Benchmark for Cu15Si4 (I-43d)

Volume
- measured: 11.99 Å³/atom (diffraction)
- calculated, r2SCAN meta-GGA: 11.69 Å³/atom

Density
- measured: 7.78 g/cm³ (cubic)
- calculated, r2SCAN meta-GGA: 7.97 g/cm³